Computed values

When Bi3Se4 [R-3m] is calculated with SOGGA (remark: doubtful: it includes the strain energy of another functional's geometry), the formation energy per atom is -0.30 eV per atom. Experiment gives it a formation enthalpy of -204.5 kJ/mol (powder, 298 K, EMF of concentration cells).
When orthorhombic CF4 [#36] (under 2 GPa) is calculated with rev-vdW-DF2 (remark: doubtful), the hole effective mass mh* harmonically averaged over directions is 5.671 m_e.